Formula, Symmetry, Case, Theory, Remark, Calculated band gap [eV], lab value
rock-salt barium selenide(0 0 1) surface, -, film 6.7 angstroms in thickness, PBE+D3, -, 2.2, bulk BaSe (Fm-3m): band gap = 3.58 eV
ordered PtGe0.25Si0.75, Pm, -, GGA-PBEsol, -, 0.0, -
MoWSTe3, Pmn2_1, -, HSE, -, 1.1, -
cristobalite-type germanium dioxide, P4_12_12, -, HSE, -, 5.1, GeO2 (amorphous): optical gap = 5.63 eV
Te, P3121, -, PW91+SOC, doubtful: the gap is so narrow that the bands may be crossed or inverted, 0.1, band gap = 0.34 eV (hexagonal)
ordered Si0.5Ge0.5(1 0 0) surface, Imm2, "H-passivated thin film, t = 7.9 Å", HSE06@PBE, -, 1.9, "Si0.5Ge0.5 (alloy, amorphous): optical gap = 1.43 eV (film, hydrogenated a-Si,Ge:H, about 50 at.% Ge, magnetron sputtered, Tauc plot)"
ordered In0.5Ga0.5N, Cm, -, PBE0@PBE, -, 2.1, "In0.5Ga0.5N (alloy, wurtzite, P63mc): band gap = 1.75 eV (film, 295 K, optical absorption)"
Hf2SrBaO6, P4/mmm, -, GGA-PBEsol, -, 3.6, -
HfZrO4, Cmmm, "(010) surface, 13.8 Å film", HSE06@PBE, -, 5.4, -
ThOS (thorium oxysulfide), P4/nmm, "(1 0 0)-oriented surface, film 7.9 angstroms in thickness", HSE, -, 3.2, "ThOS (P4/nmm): optical gap = 2.22 eV (at an unstated temperature, by optical absorption, on a single crystal)"
cubic thallium iodide(1 1 0) surface, -, film 11.9 angstroms in thickness, HSE06@PBE, -, 2.4, "bulk TlI (Cmcm): band gap = 2.87 eV (single crystal, 2 K, polarised reflectance)"
SnTiHf2S8, P2/m, "isolated sheet, 1 monolayer", HSE, -, 1.3, -
ordered Al0.75Ga0.25P, P-43m, -, GW (G0W0 from PBE), -, 2.2, -
orthorhombic palladium monosilicide(0 1 0) surface, -, film 6.9 angstroms in thickness, WC, -, 0.0, "bulk PdSi (B31, Pnma): band gap = 0 eV (a metal, no gap)"
vacancy-ordered double perovskite rubidium hafnium chloride, -, -, HSEsol, -, 5.5, -
TiGeSi(0 0 1) surface, C2/c, film 4.4 angstroms in thickness, RPBE, -, 0.0, -
GeC5, P3m1, "(11-20) surface, 5.5 Å film", r²SCAN, doubtful: the gap is so narrow that the bands may be crossed or inverted, 0.1, -
cuprite-type silver oxide(1 1 1) surface, Pn-3m, film 10.7 angstroms in thickness, HSE06+D3(BJ)-ATM, -, 1.5, bulk Ag2O (Pn-3m): band gap = 1.2 eV
MgO, Fm-3m, "(110) surface, 13.4 Å film", RPBE+D3, -, 2.2, bulk MgO (Fm-3m): band gap = 7.7 eV (approximate)
RuW(11-20) surface, R-3m, film 5.5 angstroms in thickness, GGA-PBEsol, -, 0.0, "bulk RuW (phase not stated): band gap = 0 eV (a metal, no gap)"
Sn2P2IBr, Cm, -, PBE0@PBE, -, 1.5, -
Pd2YSb2(1 0 0) surface, P4/nmm, film 8.9 angstroms in thickness, GGA-PBEsol, -, 0.0, -
PtPb, P63/mmc, -, GGA-PBE, -, 0.0, -
In2Co5TiN2, I4/mmm, -, HSE, -, 0.0, -